DFT results

* RhPtHf₄ [P4/mmm, No. 123]: LAK average volume per atom 20 Å³/atom
* yttrium sulfofluoride (YSF) [Pnma, No. 62]: PET-MAD-S 1.6 (machine-learned potential) average volume per atom 21 Å³/atom [experiment: YSF (P63/mmc): volume 19.75 Å³/atom (diffraction)]
* Ti₂HfSc₃P₆ [C2/m, No. 12]: GGA-PBEsol average volume per atom 17 Å³/atom
* BaSrBi10 [C2/m]: r²SCAN (remark: doubtful: it relaxed to a cell whose proportions differ from the given one's by over 8%) average volume per atom 36 Å³/atom